Computed values

1. chalcopyrite MgSnAs2 (I-42d, no. 122), (110) slab, 6.5 Å thick film: DFT (LDA) ionization potential 5.22 eV
2. alpha-quartz germanium dioxide: rSCAN electron effective mass 0.41 m_e
3. La3LuO6 (Cm, no. 8): SevenNet-l3i5 (machine-learned potential) (remark: doubtful: the cell is unstable against strain in DFT) bulk modulus 83 GPa
4. wurtzite indium phosphide (P6_3mc, no. 186), (10-10) slab, 7.3 Å thick film: HSE03 computed band gap 1.69 eV [measured: InP (P63mc): band gap 1.42 eV (nanostructure, 300 K, photoluminescence)]